Computed values

- MgCd4O5, (001) film, about 9 Å thick, with Ca for the outermost Cd: HSE12s calculated band-gap energy 3.22 eV
- Ni$_{4}$ZnAl (C2/m), (100) surface plane, slab thickness = 3.8 Å: HISS calculated band-gap energy 0.00 eV
- CsCdAs, thin film exposing the (100) face, approximately 9 Å thick, indexed in the ordered unit cell, with Bi on the outermost As sites: DFT-HSE06 calculated band-gap energy 0.56 eV
- Li$_{6}$Ac$_{2}$AsP$_{3}$ (Cm): DFT-PBEsol calculated band-gap energy 0.58 eV
- IrCo (R$\bar{3}$m), (10$\bar{1}$1) surface plane, slab thickness = 9.1 Å: HSE12 calculated band-gap energy 0.00 eV
- Hf3Zr2CN4 (I4/mmm): DFT-HSE06 calculated band-gap energy 0.00 eV
- ZrNbTe$_{4}$ (C2/m), 2D form, 1L: HSE06+D3(BJ) calculated band-gap energy 0.00 eV
- BaSrPtGe (R3m), (11$\bar{2}$0) surface plane, slab thickness = 4.4 Å: DFT-r2SCAN calculated band-gap energy 0.00 eV
- In7GaSe8 (R3m), sheet, 1 layer: HSE06+D3 calculated band-gap energy 2.35 eV
- KLiZnTe$_{2}$ (C2/m): SCAN+rVV10 calculated band-gap energy 1.85 eV
- La$_{2}$Pd$_{2}$O$_{5}$ (P4$_{2}$/m), (101) surface plane, slab thickness = 8.5 Å: HISS calculated band-gap energy 2.74 eV
- Hf$_{4}$Mn$_{2}$Ir$_{4}$NiPtAl$_{4}$ (I$\bar{4}$2m): DFT-HSE06 calculated band-gap energy 0.00 eV
- AlSb (P42/mnm), (100) surface, 11.2 Å film: DFT-HSE06 calculated band-gap energy 0.75 eV [observed: bulk AlSb (F-43m): band gap 1.6 eV]
- SrCo$_{2}$O$_{3}$ (Cmmm): DFT-HSE06 (remark: doubtful) calculated band-gap energy 1.91 eV
- Ca$_{3}$Zn$_{2}$As$_{4}$ (C2/m): DFT-PBEsol calculated band-gap energy 0.00 eV
- Bi5SbS2Te7 (Cm), sheet, 2 layers: r2SCAN+rVV10 calculated band-gap energy 0.88 eV
- Ba$_{3}$Pd$_{2}$Ag$_{7}$ (R$\bar{3}$m): DFT-HSE06 calculated band-gap energy 0.00 eV
- Ni$_{5}$Al (Pmmn), (010) surface plane, slab thickness = 11.1 Å: DFT-HSE06 calculated band-gap energy 0.00 eV
- Ti$_{2}$Nb, thin film exposing the (001) face, t ≈ 13 Å, outermost Ti atoms replaced with Hf: DFT-r2SCAN calculated band-gap energy 0.00 eV
- Ti$_{2}$MnTe$_{6}$ (C2/m), 2D form, 1L: DFT-HSE06 calculated band-gap energy 0.00 eV
- CrSiTe3 (R-3), sheet, 2 layers: rev-vdW-DF2 calculated band-gap energy 0.45 eV [observed: bulk CrSiTe3 (layered rhombohedral R-3): band gap 0.4 eV (single crystal, 300 K, UV-visible absorption)]
- SrCuO$_{6}$I (P312), (11$\bar{2}$0) surface plane, slab thickness = 7.7 Å: PBEsol+DMFT calculated band-gap energy 0.00 eV
- Pb5SSe3Te (I4mm), (100) surface, 6.5 Å film: DFT-r2SCAN calculated band-gap energy 0.74 eV
- Ba$_{3}$SrCa$_{2}$Mg$_{2}$ (Immm): vdW-DF-cx calculated band-gap energy 0.00 eV